Simulation summary

Calculations on ordered NiGe0.5Si0.5 [Pmc21] with PET-OMat-S (machine-learned potential) yield a Hill-averaged shear modulus GH of 55.98 GPa and an E_VRH of 149.1 GPa.
With PET-OMAD-S (machine-learned potential), we obtain for SrTiO3 [R3m] a volume of 11.8 Å^3/atom. Experiment gives SrTiO3 (Pm-3m) a volume of 11.85 Å³/atom (diffraction).
Calculations on the point defect As_P^× (site 3 of 3) in ordered TaMoAs0.5P1.5 [Cm] (24-atom cell, chemical potentials of the pure elements) with PET-OMAD-S (machine-learned potential) yield a formation enthalpy of 0.83 eV.
Calculations on Pt2AuAg [C2/m] with EAM (force field) (remark: without LO-TO splitting) yield a highest-frequency Γ mode without LO–TO splitting of 189 cm^-1.
Calculations on B1 PbSe(001) (6.2 Å thick) with HSE yield a conduction band minimum below the vacuum level of 2.90 eV. As measured, PbSe (Fm-3m) has an electron affinity of 4.2 eV.
With r²SCAN, we obtain for ordered Ga0.2Al0.8As0.6Sb0.4 [R3m] a calculated Eg of 0.43 eV.
With PBE+D3(BJ), we obtain for BaZrTe6 [Amm2] an average DOS within approximately ±0.2 eV of the Fermi level of 0.389 states/eV per atom.
Calculations on a film, in (110) orientation, of WGeSi (film thickness ~12 Å) with GGA-PBE yield a cell length a of 4.645 angstrom, a b-axis lattice constant of 8.075 angstrom, a mean nearest-neighbour (NN) spacing of 2.568 angstrom and a distance between the outermost atomic planes of 9.716 angstrom.
Calculations on HfVO4 [P21/c] with r²SCAN (remark: doubtful: it includes the strain energy of another functional's geometry) yield an E_form of -3.11 eV per atom.
With GGA-PBE, we obtain for TaMoN(100) [P4/nmm] (6.2 Å thick) a specific surface energy of 3.05 J m-2.
With MACE-MPA-0 (machine-learned potential), we obtain for Pb2SeTe [Pmc21] a volume of 33.7 Å^3/atom.
Calculations on the point defect Vac_N^× (site 1 of 2) in beta-Si3N4 (supercell of 28 atoms) with GGA-PBE (remark: doubtful) yield a total spin magnetic moment of the cell of 1 μ_B.
With PBE+D3(BJ), we obtain for a 2D form of NbWS4 [Cm] (layer number N = 1) a cleaving energy of 0.60 J m-2.
With GGA-PBE, we obtain for Cs2PbSnI3Cl3 [Pmmm] (remark: doubtful: the cell and its end members may not have kept one structure) a mixing enthalpy with respect to P4/mmm Cs2PbSnCl6 and P4/mmm Cs2PbSnI6 of 30.63 meV atom⁻¹.
With GGA-PBEsol, we obtain for a 2D form of CuSnO2 [P4mm] (N = 3 layers) (remark: doubtful) a workfunction of 4.90 eV.
Calculations on Ba2PdO3(010) [Immm] (8.3 Å thick) with GGA-PBE yield a conduction band minimum below the vacuum level of 2.86 eV.